| Crystal | Symmetry | System | Functional | Remark | Calculated VBM–CBM gap [eV] | lab value |
|---|---|---|---|---|---|---|
| monoclinic Sn2AgAu | No. 11 | - | DFT (PBEsol) | - | 0.00 | - |
| GaGeTe3 | P-31m | - | HSE06+D3(BJ) | - | 0.34 | - |
| In5P2Sb3 | - | (010) film, about 9 Å thick (on the ordered crystal's own axes), with Ga for the outermost In | HSE06 hybrid DFT | - | 0.00 | - |
| tetragonal BiZnTi | No. 139 | - | HSE06 hybrid DFT | - | 0.00 | - |
| trigonal WTaN2(11-20) slab | No. 156 | 7.5 Å film | HSE06 hybrid DFT | doubtful: the cells may differ in a second way, such as a distortion that only some of them made, so their differences needn't come from the stated change | 0.17 | - |
| monoclinic In3Lu3Te5Se | No. 8 | - | HSE06 hybrid DFT | - | 0.74 | - |
| tetragonal TlKCl4(001) slab | No. 88 | 3.8 Å film | HSE06 hybrid DFT | - | 4.64 | - |
| rhombohedral BeCs4P2 | No. 166 | - | DFT (PBEsol) | - | 1.14 | - |
| trigonal AlInAsSb(11-20) slab | No. 156 | 10.8 Å film | HISS+SOC | - | 1.51 | - |
| monoclinic Rh2AsSb(001) slab | No. 14 | 14.4 Å film | DFT (PBEsol) | - | 0.00 | - |
| tetragonal Au2ScY2 | No. 127 | - | HSE06 hybrid DFT | - | 0.00 | - |
| orthorhombic IrGe(100) slab | No. 62 | 5.6 Å film | r2SCAN meta-GGA | - | 0.00 | bulk IrGe (Pnma): band gap 0 eV (a metal, no gap) |
| zinc-blende cadmium selenide | No. 216 | - | r2SCAN meta-GGA | - | 1.04 | band gap 1.67 eV (zincblende) |
| hexagonal nickel dioxide (NiO2) | No. 186 | two-dimensional crystal, 3 layers | HSE06+D3 | - | 2.75 | - |
| orthorhombic AlZn2Rh3(010) slab | No. 65 | 12.6 Å film | HSE06 hybrid DFT | - | 0.00 | - |
| SrTiO3 | P21/m | (010) surface, 3.8 Å film | HSE06 hybrid DFT | - | 5.11 | bulk SrTiO3 (Pm-3m): band gap 3.2 eV (bulk) |
| tetragonal Pb2ClF5 | No. 107 | - | HSE06 hybrid DFT | - | 3.29 | - |
| tetragonal Au3PdHf2 | No. 99 | - | HSE06 hybrid DFT | - | 0.00 | - |
| monoclinic BiLaO3 | No. 14 | - | HISS+SOC | - | 2.88 | - |
| SrCaGe | F-43m | (110) surface, 10.4 Å film | HSE06 hybrid DFT | - | 0.55 | - |
| orthorhombic MoTaTe4 | No. 31 | two-dimensional crystal, 1 layer | MS-PBEl | - | 0.00 | - |
| tetragonal SnTaTi2(110) slab | No. 123 | 4.8 Å film | mBEEF | - | 0.00 | - |
| VCo | Pm-3m | - | HSEsol | - | 0.00 | - |
| hexagonal MoW3C4(11-20) slab | No. 187 | 4.3 Å film | DFT (PBEsol) | - | 0.00 | - |
| tetragonal AgPdY2(110) slab | No. 123 | 5.0 Å film | HSE06 hybrid DFT | - | 0.00 | - |
| monoclinic AuYSrSe3(010) slab | No. 11 | 8.2 Å film | HSE12 | - | 3.15 | - |
| Sn4AuPt2 | - | thin film exposing the (0001) face, about 9 Å thick (on the ordered crystal's own axes), with Ge for the outermost Sn | DFT (PBEsol) | - | 0.00 | - |
| trigonal MnLiKCl6(11-20) slab | No. 149 | 9.3 Å film | PBEsol+DMFT | - | 0.00 | - |
| trigonal KGeVCl6(11-20) slab | No. 149 | 6.5 Å film | HSE06 hybrid DFT | - | 3.17 | - |
| tetragonal AlCu2Y3(110) slab | No. 123 | 7.3 Å film | DFT-LDA | - | 0.00 | - |
| monoclinic MoSc3N4 | No. 13 | - | DFT (PBEsol) | - | 0.00 | - |
| orthorhombic Pt6Pd2Rh | No. 71 | - | v2-sregTM | - | 0.00 | - |